First-principles data

Formula; Symmetry; Functional; Volume [Å³ per atom]; measured
Sc-Mg-Ru compound Sc₂MgRu; Fm-3m; r2SCAN; 18.7; -
Ti-In compound Ti₃In₄; P4/mbm; r2SCAN; 21.2; -
Pr₂BiN (praseodymium bismuth nitride); P4/nmm; r²SCAN+rVV10; 26.6; -
Mn-Co-Al compound MnCoAl₂; P4/mmm; r2SCAN; 12.4; -
CN₄ThZr; P-3m1; r2SCAN; 14.6; -
CdBr2; P63mc; r²SCAN+rVV10; 28.7; -
LiGe2As3; Imm2; r2SCAN; 23.0; -
perovskite MnO₃Ti; -; r²SCAN+U; 10.4; MnO3Ti (R-3): volume 10.89 Å³/atom (diffraction)
O₂₀Sb₁₂Ti; I23; r2SCAN; 15.1; -
MgInGaS₄ (magnesium indium gallium sulfide); R3m; r²SCAN+rVV10; 22.1; -
Na-Mg-Hg-Pb compound Na₃Mg₃HgPb₂; P-62m; r2SCAN; 25.1; -
Zr-Re-Tc compound ZrReTc; Imma; r2SCAN; 17.2; -
Nb-Ru-Pd compound Nb₆RuPd; Pm-3; LDA; 16.4; -
BaPtP (barium platinum phosphide); P-6m2; r²SCAN+rVV10; 23.9; -
La3PdPt2Sn3; P-62m; r2SCAN; 24.0; -
ZnCl₂ (zinc chloride); R-3m; r²SCAN+rVV10; 20.9; ZnCl2 (P21/c): volume 25.33 Å³/atom (diffraction)